SrGd2ThAs4 in P2/c, monoclinic, temperature: 300 | Boltzmann equation in r²SCAN+rVV10 (remark: without scattering by electrons or spins) | isotropically averaged lattice contribution to the thermal conductivity at 300 K (vdW-corrected r2SCAN): 6.3 W/m-K | r2SCAN BTE phonon thermal conductivity κph in the direction of poorest heat conduction at 300 K: 5.81 W/m-K | lattice thermal conductivity anisotropy ratio κ_max/κ_min at 300 K (BTE, r2SCAN): 1.13
ZrNiSn half-Heusler, temperature: 300 | Boltzmann equation in r²SCAN+rVV10 | isotropically averaged lattice contribution to the thermal conductivity at 300 K (vdW-corrected r2SCAN): 18.7 W/m-K | r2SCAN BTE phonon thermal conductivity κph in the direction of poorest heat conduction at 300 K: 18.72 W/m-K | lattice thermal conductivity anisotropy ratio κ_max/κ_min at 300 K (BTE, r2SCAN): 1.00 | ⟨Γ/ω⟩ (phonon BTE, r2SCAN, 300 K): 0.51 % | wave-like tunneling fraction of the lattice thermal conductivity at 300 K from the Boltzmann transport equation with r2SCAN: 0.66 %; vs experimental value: thermal conductivity 8.8 W/(m K) (half-Heusler, 298 K)
Ba8AgP5 in P2221, orthorhombic, temperature: 300 | Boltzmann equation in r²SCAN+rVV10 | isotropically averaged lattice contribution to the thermal conductivity at 300 K (vdW-corrected r2SCAN): 0.96 W/m-K | r2SCAN BTE phonon thermal conductivity κph in the direction of poorest heat conduction at 300 K: 0.92 W/m-K | lattice thermal conductivity anisotropy ratio κ_max/κ_min at 300 K (BTE, r2SCAN): 1.07 | ⟨Γ/ω⟩ (phonon BTE, r2SCAN, 300 K): 3.20 % | wave-like tunneling fraction of the lattice thermal conductivity at 300 K from the Boltzmann transport equation with r2SCAN: 21.00 %
ZnSiAs2 in P-4m2, tetragonal, temperature: 300 | Boltzmann equation in r²SCAN+rVV10 | isotropically averaged lattice contribution to the thermal conductivity at 300 K (vdW-corrected r2SCAN): 29.7 W/m-K | r2SCAN BTE phonon thermal conductivity κph in the direction of poorest heat conduction at 300 K: 23.49 W/m-K | lattice thermal conductivity anisotropy ratio κ_max/κ_min at 300 K (BTE, r2SCAN): 1.40 | ⟨Γ/ω⟩ (phonon BTE, r2SCAN, 300 K): 0.50 % | wave-like tunneling fraction of the lattice thermal conductivity at 300 K from the Boltzmann transport equation with r2SCAN: 0.16 %; vs experimental value: ZnSiAs2 (I-42d): thermal conductivity 14 W/(m K) (298 K)
W2TeSe3 in P3m1, temperature: 300 | Boltzmann equation in r²SCAN+rVV10 | isotropically averaged lattice contribution to the thermal conductivity at 300 K (vdW-corrected r2SCAN): 28.78 W/m-K | r2SCAN BTE phonon thermal conductivity κph in the direction of poorest heat conduction at 300 K: 1.75 W/m-K | lattice thermal conductivity anisotropy ratio κ_max/κ_min at 300 K (BTE, r2SCAN): 24.20 | ⟨Γ/ω⟩ (phonon BTE, r2SCAN, 300 K): 0.24 % | wave-like tunneling fraction of the lattice thermal conductivity at 300 K from the Boltzmann transport equation with r2SCAN: 0.10 %
BeSnP2 in I-42d, temperature: 300 | Boltzmann equation in r²SCAN+rVV10 | isotropically averaged lattice contribution to the thermal conductivity at 300 K (vdW-corrected r2SCAN): 35.3 W/m-K | r2SCAN BTE phonon thermal conductivity κph in the direction of poorest heat conduction at 300 K: 32.59 W/m-K | lattice thermal conductivity anisotropy ratio κ_max/κ_min at 300 K (BTE, r2SCAN): 1.12 | ⟨Γ/ω⟩ (phonon BTE, r2SCAN, 300 K): 0.29 % | wave-like tunneling fraction of the lattice thermal conductivity at 300 K from the Boltzmann transport equation with r2SCAN: 0.39 %
Be5Sb2SiTe4 in P-4m2, tetragonal, temperature: 300 | Boltzmann equation in r²SCAN+rVV10 | isotropically averaged lattice contribution to the thermal conductivity at 300 K (vdW-corrected r2SCAN): 55.0 W/m-K | r2SCAN BTE phonon thermal conductivity κph in the direction of poorest heat conduction at 300 K: 36.23 W/m-K | lattice thermal conductivity anisotropy ratio κ_max/κ_min at 300 K (BTE, r2SCAN): 1.78 | ⟨Γ/ω⟩ (phonon BTE, r2SCAN, 300 K): 0.23 % | wave-like tunneling fraction of the lattice thermal conductivity at 300 K from the Boltzmann transport equation with r2SCAN: 0.16 %
Ta2FeCoSnSb in R3m, rhombohedral, temperature: 300 | Boltzmann equation in r²SCAN+rVV10 | isotropically averaged lattice contribution to the thermal conductivity at 300 K (vdW-corrected r2SCAN): 24.7 W/m-K | r2SCAN BTE phonon thermal conductivity κph in the direction of poorest heat conduction at 300 K: 24.71 W/m-K | lattice thermal conductivity anisotropy ratio κ_max/κ_min at 300 K (BTE, r2SCAN): 1.00 | ⟨Γ/ω⟩ (phonon BTE, r2SCAN, 300 K): 0.43 % | wave-like tunneling fraction of the lattice thermal conductivity at 300 K from the Boltzmann transport equation with r2SCAN: 0.50 %
Si3As4 in I-42m, tetragonal, temperature: 300 | Boltzmann equation in r²SCAN+rVV10 | isotropically averaged lattice contribution to the thermal conductivity at 300 K (vdW-corrected r2SCAN): 20.5 W/m-K | r2SCAN BTE phonon thermal conductivity κph in the direction of poorest heat conduction at 300 K: 19.50 W/m-K | lattice thermal conductivity anisotropy ratio κ_max/κ_min at 300 K (BTE, r2SCAN): 1.08 | ⟨Γ/ω⟩ (phonon BTE, r2SCAN, 300 K): 0.38 % | wave-like tunneling fraction of the lattice thermal conductivity at 300 K from the Boltzmann transport equation with r2SCAN: 0.27 %
Cs2ZnSnTe4 in Fddd, orthorhombic, temperature: 300 | Boltzmann equation in r²SCAN+rVV10 | isotropically averaged lattice contribution to the thermal conductivity at 300 K (vdW-corrected r2SCAN): 0.39 W/m-K | r2SCAN BTE phonon thermal conductivity κph in the direction of poorest heat conduction at 300 K: 0.25 W/m-K | lattice thermal conductivity anisotropy ratio κ_max/κ_min at 300 K (BTE, r2SCAN): 2.56 | ⟨Γ/ω⟩ (phonon BTE, r2SCAN, 300 K): 4.17 % | wave-like tunneling fraction of the lattice thermal conductivity at 300 K from the Boltzmann transport equation with r2SCAN: 22.62 %
Ag3AuGa4Te8 in P1, triclinic, temperature: 300 | Boltzmann equation in r²SCAN+rVV10 | isotropically averaged lattice contribution to the thermal conductivity at 300 K (vdW-corrected r2SCAN): 0.44 W/m-K | r2SCAN BTE phonon thermal conductivity κph in the direction of poorest heat conduction at 300 K: 0.39 W/m-K | lattice thermal conductivity anisotropy ratio κ_max/κ_min at 300 K (BTE, r2SCAN): 1.23 | ⟨Γ/ω⟩ (phonon BTE, r2SCAN, 300 K): 6.15 % | wave-like tunneling fraction of the lattice thermal conductivity at 300 K from the Boltzmann transport equation with r2SCAN: 28.27 %
MoNS in R-3m, rhombohedral, temperature: 300 | Boltzmann equation in r²SCAN+rVV10 | isotropically averaged lattice contribution to the thermal conductivity at 300 K (vdW-corrected r2SCAN): 72.0 W/m-K | ⟨Γ/ω⟩ (phonon BTE, r2SCAN, 300 K): 0.28 % | wave-like tunneling fraction of the lattice thermal conductivity at 300 K from the Boltzmann transport equation with r2SCAN: 0.07 %
Sc6O4Se5 in C2/m, monoclinic, temperature: 300 | Boltzmann equation in r²SCAN+rVV10 | isotropically averaged lattice contribution to the thermal conductivity at 300 K (vdW-corrected r2SCAN): 4.12 W/m-K | r2SCAN BTE phonon thermal conductivity κph in the direction of poorest heat conduction at 300 K: 2.67 W/m-K | lattice thermal conductivity anisotropy ratio κ_max/κ_min at 300 K (BTE, r2SCAN): 2.41 | mean fractional phonon linewidth ⟨Γ/ω⟩ at T = 300 K from vdW-corrected r²SCAN: 1.8 % | wave-like tunneling fraction of the lattice thermal conductivity at 300 K from the Boltzmann transport equation with r2SCAN: 6.43 %
wurtzite BAs in P63mc, hexagonal, temperature: 300 | Boltzmann equation in r²SCAN+rVV10 | isotropically averaged lattice contribution to the thermal conductivity at 300 K (vdW-corrected r2SCAN): 1065.30 W/m-K | r2SCAN BTE phonon thermal conductivity κph in the direction of poorest heat conduction at 300 K: 873.74 W/m-K | lattice thermal conductivity anisotropy ratio κ_max/κ_min at 300 K (BTE, r2SCAN): 1.33 | ⟨Γ/ω⟩ (phonon BTE, r2SCAN, 300 K): 0.03 % | wave-like tunneling fraction of the lattice thermal conductivity at 300 K from the Boltzmann transport equation with r2SCAN: 0.00 %; vs experimental value: BAs (F-43m): thermal conductivity 1320 W/(m K) (295 K)
Zn2TeSe in P-4m2, tetragonal, temperature: 300 | Boltzmann equation in r²SCAN+rVV10 | isotropically averaged lattice contribution to the thermal conductivity at 300 K (vdW-corrected r2SCAN): 13.2 W/m-K | r2SCAN BTE phonon thermal conductivity κph in the direction of poorest heat conduction at 300 K: 12.57 W/m-K | lattice thermal conductivity anisotropy ratio κ_max/κ_min at 300 K (BTE, r2SCAN): 1.07 | ⟨Γ/ω⟩ (phonon BTE, r2SCAN, 300 K): 1.11 % | wave-like tunneling fraction of the lattice thermal conductivity at 300 K from the Boltzmann transport equation with r2SCAN: 0.44 %
zinc-blende CdTe in F-43m, cubic, temperature: 300 | Boltzmann equation in r²SCAN+rVV10 | isotropically averaged lattice contribution to the thermal conductivity at 300 K (vdW-corrected r2SCAN): 5.5 W/m-K | r2SCAN BTE phonon thermal conductivity κph in the direction of poorest heat conduction at 300 K: 5.49 W/m-K | lattice thermal conductivity anisotropy ratio κ_max/κ_min at 300 K (BTE, r2SCAN): 1.00 | ⟨Γ/ω⟩ (phonon BTE, r2SCAN, 300 K): 2.69 % | wave-like tunneling fraction of the lattice thermal conductivity at 300 K from the Boltzmann transport equation with r2SCAN: 1.62 %; vs experimental value: thermal conductivity 5.85 W/(m K) (sphalerite, 300 K)
pyrite-type MgTe2 in Pa-3, cubic, temperature: 300 | Boltzmann equation in r²SCAN+rVV10 | isotropically averaged lattice contribution to the thermal conductivity at 300 K (vdW-corrected r2SCAN): 4.4 W/m-K | r2SCAN BTE phonon thermal conductivity κph in the direction of poorest heat conduction at 300 K: 4.38 W/m-K | lattice thermal conductivity anisotropy ratio κ_max/κ_min at 300 K (BTE, r2SCAN): 1.00 | ⟨Γ/ω⟩ (phonon BTE, r2SCAN, 300 K): 1.39 % | wave-like tunneling fraction of the lattice thermal conductivity at 300 K from the Boltzmann transport equation with r2SCAN: 2.23 %
Cs2InSb2 in Pnma, temperature: 300 | Boltzmann equation in r²SCAN+rVV10 | isotropically averaged lattice contribution to the thermal conductivity at 300 K (vdW-corrected r2SCAN): 0.28 W/m-K | r2SCAN BTE phonon thermal conductivity κph in the direction of poorest heat conduction at 300 K: 0.24 W/m-K | lattice thermal conductivity anisotropy ratio κ_max/κ_min at 300 K (BTE, r2SCAN): 1.30 | ⟨Γ/ω⟩ (phonon BTE, r2SCAN, 300 K): 3.37 % | wave-like tunneling fraction of the lattice thermal conductivity at 300 K from the Boltzmann transport equation with r2SCAN: 32.83 %
Cs2Tl2PdSn2Te9 in Fmmm, orthorhombic, temperature: 300 | Boltzmann equation in r²SCAN+rVV10 | isotropically averaged lattice contribution to the thermal conductivity at 300 K (vdW-corrected r2SCAN): 0.35 W/m-K | r2SCAN BTE phonon thermal conductivity κph in the direction of poorest heat conduction at 300 K: 0.27 W/m-K | lattice thermal conductivity anisotropy ratio κ_max/κ_min at 300 K (BTE, r2SCAN): 1.75 | ⟨Γ/ω⟩ (phonon BTE, r2SCAN, 300 K): 6.82 % | wave-like tunneling fraction of the lattice thermal conductivity at 300 K from the Boltzmann transport equation with r2SCAN: 38.79 %
ZnBe4Te5 in I-4m2, tetragonal, temperature: 300 | Boltzmann equation in r²SCAN+rVV10 | isotropically averaged lattice contribution to the thermal conductivity at 300 K (vdW-corrected r2SCAN): 26.1 W/m-K | r2SCAN BTE phonon thermal conductivity κph in the direction of poorest heat conduction at 300 K: 15.15 W/m-K | lattice thermal conductivity anisotropy ratio κ_max/κ_min at 300 K (BTE, r2SCAN): 2.08 | ⟨Γ/ω⟩ (phonon BTE, r2SCAN, 300 K): 0.40 % | wave-like tunneling fraction of the lattice thermal conductivity at 300 K from the Boltzmann transport equation with r2SCAN: 0.30 %
Pt2Se3S in P-3m1, trigonal, temperature: 300 | Boltzmann equation in r²SCAN+rVV10 | isotropically averaged lattice contribution to the thermal conductivity at 300 K (vdW-corrected r2SCAN): 43.6 W/m-K | r2SCAN BTE phonon thermal conductivity κph in the direction of poorest heat conduction at 300 K: 0.97 W/m-K | lattice thermal conductivity anisotropy ratio κ_max/κ_min at 300 K (BTE, r2SCAN): 66.77 | ⟨Γ/ω⟩ (phonon BTE, r2SCAN, 300 K): 0.31 % | wave-like tunneling fraction of the lattice thermal conductivity at 300 K from the Boltzmann transport equation with r2SCAN: 0.28 %
AgAuGa2Te4 in I-4, temperature: 300 | Boltzmann equation in r²SCAN+rVV10 | isotropically averaged lattice contribution to the thermal conductivity at 300 K (vdW-corrected r2SCAN): 0.55 W/m-K | r2SCAN BTE phonon thermal conductivity κph in the direction of poorest heat conduction at 300 K: 0.50 W/m-K | lattice thermal conductivity anisotropy ratio κ_max/κ_min at 300 K (BTE, r2SCAN): 1.17 | ⟨Γ/ω⟩ (phonon BTE, r2SCAN, 300 K): 6.44 % | wave-like tunneling fraction of the lattice thermal conductivity at 300 K from the Boltzmann transport equation with r2SCAN: 18.34 %
In3Ir5S12 in C2/c, temperature: 300 | Boltzmann equation in r²SCAN+rVV10 | isotropically averaged lattice contribution to the thermal conductivity at 300 K (vdW-corrected r2SCAN): 11.3 W/m-K | r2SCAN BTE phonon thermal conductivity κph in the direction of poorest heat conduction at 300 K: 10.34 W/m-K | lattice thermal conductivity anisotropy ratio κ_max/κ_min at 300 K (BTE, r2SCAN): 1.15 | ⟨Γ/ω⟩ (phonon BTE, r2SCAN, 300 K): 0.53 % | wave-like tunneling fraction of the lattice thermal conductivity at 300 K from the Boltzmann transport equation with r2SCAN: 1.75 %
InAlSb2 in P-4m2, tetragonal, temperature: 300 | Boltzmann equation in r²SCAN+rVV10 | isotropically averaged lattice contribution to the thermal conductivity at 300 K (vdW-corrected r2SCAN): 15.7 W/m-K | r2SCAN BTE phonon thermal conductivity κph in the direction of poorest heat conduction at 300 K: 13.17 W/m-K | lattice thermal conductivity anisotropy ratio κ_max/κ_min at 300 K (BTE, r2SCAN): 1.29 | ⟨Γ/ω⟩ (phonon BTE, r2SCAN, 300 K): 0.57 % | wave-like tunneling fraction of the lattice thermal conductivity at 300 K from the Boltzmann transport equation with r2SCAN: 0.16 %
InAl3Sb4 in P-43m, cubic, temperature: 300 | Boltzmann equation in r²SCAN+rVV10 | isotropically averaged lattice contribution to the thermal conductivity at 300 K (vdW-corrected r2SCAN): 20.9 W/m-K | r2SCAN BTE phonon thermal conductivity κph in the direction of poorest heat conduction at 300 K: 20.92 W/m-K | lattice thermal conductivity anisotropy ratio κ_max/κ_min at 300 K (BTE, r2SCAN): 1.00 | ⟨Γ/ω⟩ (phonon BTE, r2SCAN, 300 K): 0.36 % | wave-like tunneling fraction of the lattice thermal conductivity at 300 K from the Boltzmann transport equation with r2SCAN: 0.64 %
BeGa2GeN4 in I-42m, tetragonal, temperature: 300 | Boltzmann equation in r²SCAN+rVV10 | isotropically averaged lattice contribution to the thermal conductivity at 300 K (vdW-corrected r2SCAN): 81.3 W/m-K | r2SCAN BTE phonon thermal conductivity κph in the direction of poorest heat conduction at 300 K: 77.83 W/m-K | lattice thermal conductivity anisotropy ratio κ_max/κ_min at 300 K (BTE, r2SCAN): 1.14 | ⟨Γ/ω⟩ (phonon BTE, r2SCAN, 300 K): 0.28 % | wave-like tunneling fraction of the lattice thermal conductivity at 300 K from the Boltzmann transport equation with r2SCAN: 0.20 %
Cs5SnAs2P in P21/c, monoclinic, temperature: 300 | Boltzmann equation in r²SCAN+rVV10 | isotropically averaged lattice contribution to the thermal conductivity at 300 K (vdW-corrected r2SCAN): 0.21 W/m-K | r2SCAN BTE phonon thermal conductivity κph in the direction of poorest heat conduction at 300 K: 0.18 W/m-K | lattice thermal conductivity anisotropy ratio κ_max/κ_min at 300 K (BTE, r2SCAN): 1.24 | ⟨Γ/ω⟩ (phonon BTE, r2SCAN, 300 K): 6.95 % | wave-like tunneling fraction of the lattice thermal conductivity at 300 K from the Boltzmann transport equation with r2SCAN: 64.50 %
IrAsS in Pca21, temperature: 300 | Boltzmann equation in r²SCAN+rVV10 | isotropically averaged lattice contribution to the thermal conductivity at 300 K (vdW-corrected r2SCAN): 38.8 W/m-K | r2SCAN BTE phonon thermal conductivity κph in the direction of poorest heat conduction at 300 K: 36.65 W/m-K | lattice thermal conductivity anisotropy ratio κ_max/κ_min at 300 K (BTE, r2SCAN): 1.11 | ⟨Γ/ω⟩ (phonon BTE, r2SCAN, 300 K): 0.20 % | wave-like tunneling fraction of the lattice thermal conductivity at 300 K from the Boltzmann transport equation with r2SCAN: 0.13 %